Computed values

formula	symmetry	system	functional	remark	result	observed
tetragonal hafnium oxide	-	-	DFT-PBE	doubtful: it includes the strain energy of another functional's geometry	E$_{f}$ -3.49 eV atom⁻¹	HfO2 (monoclinic, P21/c): formation enthalpy = -1140 kJ/mol (298 K)
Pb3Sn	-	(0001) film, about 11 Å thick, with Ge for the outermost Pb	DFT (LDA)	-	work function Φ 4.65 eV	-
ScSi$_{2}$NbO$_{8}$	I$\bar{4}$m2, No. 119	substitutional indium impurity at the silicon site (site 2 of 2), site fraction 1/6	DFT-PBEsol	doubtful: it includes the strain energy of another functional's geometry	substitution energy 7.82 eV	-
Ga$_{2}$BSbAs$_{2}$ (11$\bar{2}$0)	P3m1, No. 156	slab thickness = 3.9 Å	r2SCAN+D3(BJ)-ATM	-	electron affinity (EA) 3.81 eV	-
SnSi$_{5}$C$_{6}$	R3, No. 146	substitutional boron impurity at the carbon site (site 4 of 4), site fraction 1/12	DFT-PBE	-	length of lattice vector a 5.524 angstrom; cell parameter along the c axis 15.75 angstrom; avg. dopant–NN distance (4 neighbors) 2.027 angstrom; relative change in volume per atom 1.862 %	-
κ-Fe$_{3}$AlC	Pm$\bar{3}$m, No. 221	-	DFT-PBEsol	doubtful	transverse wave speed c$_{T}$ in a polycrystalline solid 4.558 km s⁻¹; Debye temperature from elastic constants 693.0 K	-
Pb$_{3}$Si$_{2}$C	I$\bar{4}$m2, No. 119	neutral antisite lead on the silicon sublattice, supercell size: 30 atoms	DFT (r2SCAN)	-	DOS within ~0.4 eV of E$_{F}$ 0.223 states/eV per atom	-
orthorhombic SiSe2	Ibam	Al substituting for Si, under +1% of biaxial strain in the (100) plane, 8.33% Al	rev-vdW-DF2	-	length of lattice vector a 5.877 angstrom; lattice parameter b 9.511 angstrom; cell parameter along the c axis 5.953 angstrom; avg. dopant–NN distance (4 neighbors) 2.412 angstrom; relative change in volume per atom -1.078 %	-
wurtzite gallium arsenide (10$\bar{1}$0)	-	slab thickness = 6.9 Å	DFT (r2SCAN)	-	VBM depth below vacuum 5.21 eV	GaAs (F-43m): ionisation energy = 5.56 eV
orthorhombic magnesium silicon nitride	Pna2$_{1}$, No. 33	-	DFT-PBE	-	E$_{f}$ -1.19 eV atom⁻¹	-
NiCu5	C2/m	-	DFT (r2SCAN)	doubtful: it includes the strain energy of another functional's geometry	E$_{f}$ 0.01 eV atom⁻¹	-
Si$_{3}$C$_{2}$Ge	I$\bar{4}$m2, No. 119	-	SevenNet-l3i5 (machine-learned potential)	doubtful: it relaxed to a cell whose proportions differ from the given one's by over 8%	cell volume per atom 13.6 Å³ per atom	-
InGaS$_{2}$	R3m, No. 160	substitutional mercury impurity at the indium site, site fraction 1/7	DFT (LDA)	doubtful: it includes the strain energy of another functional's geometry	substitution energy 1.34 eV	-
InAl$_{4}$P$_{3}$As$_{2}$ (100)	Imm2, No. 44	slab thickness = 8.0 Å	DFT (LDA)	-	VBM depth below vacuum 5.49 eV	-
MnCoSb$_{6}$	C2/m, No. 12	neutral antimony vacancy (site 1 of 4), supercell size: 32 atoms	DFT (r2SCAN)	-	DOS within ~0.4 eV of E$_{F}$ 0.337 states/eV per atom; electron spin polarization in an energy window around E$_{F}$ -31.96 %; total magnetic moment per cell 10.8 Bohr magnetons; highest spin moment of any atom 3.657 Bohr magnetons	-
palladium diselenide (001)	Pa$\bar{3}$, No. 205	slab thickness = 6.2 Å	DFT-PBE	-	work function Φ 5.11 eV	PdSe2 (puckered pentagonal layered, Pbca): work function = 4.88 eV (film, 20 layers, Kelvin probe force microscopy)
Ru$_{4}$CuAg$_{3}$	R$\bar{3}$m, No. 166	-	DFT-PBEsol	-	density 11.50 g/cc; ⟨d$_{NN}$⟩ 2.683 angstrom; length of lattice vector a 5.366 angstrom; cell parameter along the c axis 13.75 angstrom; mean bond length at the Cu site for 12-fold coordination 2.724 angstrom; mean bond length at the Ag site for 12-fold coordination 2.724 angstrom	-
1T'-molybdenum ditelluride	-	atomically thin sheet, 1L nanosheet	rev-vdW-DF2	-	work function Φ 4.69 eV	MoTe2 (1T' (monoclinic), P21/m): work function = 4.5 eV (film, UPS)
zinc-blende cadmium selenide (110)	-	slab thickness = 13.1 Å	DFT-PBE	-	specific surface energy 0.27 J/m2	-
Ti$_{4}$TeS$_{3}$	P$\bar{6}$m2, No. 187	neutral sulfur vacancy (site 1 of 2), supercell size: 32 atoms	DFT-PBE	-	mean outward NN displacement Δr around the defect 0.068 angstrom; maximum host-atom displacement 0.141 angstrom	-
rhombohedral perovskite cesium germanium bromide	-	-	hybrid DFT (HSE06)	-	calculated largest gap near E$_{F}$ 1.115 eV; calculated highest occupied to lowest unoccupied eigenvalue gap 1.115 eV	-
Zn$_{2}$SSe	P3m1, No. 156	-	DFT-PBEsol	-	calculated E$_{g}$ (direct) 1.470 eV	-
In$_{4}$GaPAs$_{4}$ (010)	Imm2, No. 44	slab thickness = 8.4 Å	DFT-PBE	-	VBM depth below vacuum 4.77 eV	-
YSc$_{4}$InN$_{6}$	Cm, No. 8	substitutional hafnium impurity at the scandium site (site 3 of 4), site fraction 1/8	DFT-PBEsol	-	substitution energy -0.15 eV	-